Calculated properties

When the (10-10) molybdenum mononitride surface in P6_3/mmc, hexagonal (9.8 Å film) is calculated with GGA-PBEsol, the electron work function is 4.8 eV. Experimentally, MoN (phase not stated) has a work function of 5.33 eV (capacitor top electrode material).

When the (010) surface of Pt2GeSi in Pmc21 (6.0 Å film) is calculated with WC, the electron work function is 4.8 eV.

We ran TPSS on Zn_Bi in a sheet of bismuth telluride (25% Zn) (remark: doubtful) and found that its electron work function is 5.5 eV.

When the (11-20) surface of CoCuSn2 in P-3m1 (4.0 Å film) is calculated with r²SCAN, the electron work function is 4.6 eV.

We ran DFT-LDA on the (110) surface of AuCuAl4 in Cmme (8.8 Å film) and found that its electron work function is 4.5 eV.

When the (010) PtCu3 surface in C2/m, monoclinic (6.8 Å film) is calculated with GGA-PBEsol, the electron work function is 4.7 eV.

We ran GGA-PBEsol on the (0001) tin surface in P6_3/mmc, hexagonal (22.6 Å film, hydrogen-capped) and found that its electron work function is 4.5 eV.

We ran GGA-PBEsol on V_Bi^{0} (next to 2 Se and 4 Te) in a sheet of Bi2Sb2SeTe5 (20-atom cell) (remark: doubtful) and found that its electron work function is 5.1 eV.

We ran GGA-PBEsol on the (110) AgSe surface in F-43m, cubic (6.2 Å film) and found that its electron work function is 5.7 eV.

We ran WC on the (10-10) indium surface in R-3m, rhombohedral (9.3 Å film) and found that its electron work function is 3.9 eV. When In (I4/mmm) is measured, the work function is 4.1 eV (approximate).

When the (100) HfTiGe2Si2 surface in C2, monoclinic (6.5 Å film) is calculated with DFT-LDA, the electron work function is 4.2 eV.

When the (110) CsCl-type cobalt monosilicide surface (9.8 Å film) is calculated with GGA-PBE, the electron work function is 4.8 eV. As measured, CoSi (P213) has a work function of 4.87 eV (polycrystal).

When a thin (010)-oriented layer of TaW (about 12 Å thick ({110} on the underlying cubic axes), with Ti for the outermost Ta) is calculated with DFT-LDA, the electron work function is 4.3 eV.

When the (110) VMn surface in Pm-3m, cubic (15.9 Å film) is calculated with GGA-PBE (remark: doubtful), the electron work function is 4.4 eV.

When a sheet of CuSnS2 in P4mm (5 layers) is calculated with rev-vdW-DF2 (remark: doubtful), the electron work function is 5.8 eV.

When a 2D sheet of TaNbS4 in Cm, monoclinic (2 layers) is calculated with PW91, the electron work function is 6.2 eV.

When the (001) surface of C54 TiSi2 in Fddd (6.4 Å film) is calculated with WC, the electron work function is 3.8 eV. Experimentally, TiSi2 (Fddd) has a work function of 4.53 eV (photoemission in ultrahigh vacuum).

We ran HSE on the (001) α-strontium surface (9.0 Å film) and found that its electron work function is 2.7 eV. When Sr (Fm-3m) is measured, the work function is 2.74 eV (mean of literature values, surface cleanliness less certain).

When a thin (100)-oriented layer of InAl6 (about 14 Å thick ({221} on the underlying cubic axes), with Ga for the outermost Al) is calculated with DFT-LDA, the electron work function is 4.3 eV.

When As_S in a sheet of PtSSe (12.5% As) is calculated with optB88-vdW (remark: doubtful), the electron work function is 5.8 eV.

When the (010) 1T''-niobium ditelluride surface (7.3 Å film) is calculated with GGA-PBEsol, the electron work function is 4.9 eV.

When the (100) LaYSi surface in I4/mmm, tetragonal (8.9 Å film) is calculated with optB88-vdW, the electron work function is 2.0 eV.

When the (110) WMoN surface in I4_1md, tetragonal (4.5 Å film) is calculated with DFT-LDA, the electron work function is 4.5 eV.

We ran GGA-PBEsol on the (010) HfWO4 surface in Cmmm, orthorhombic (3.5 Å film) and found that its electron work function is 4.8 eV.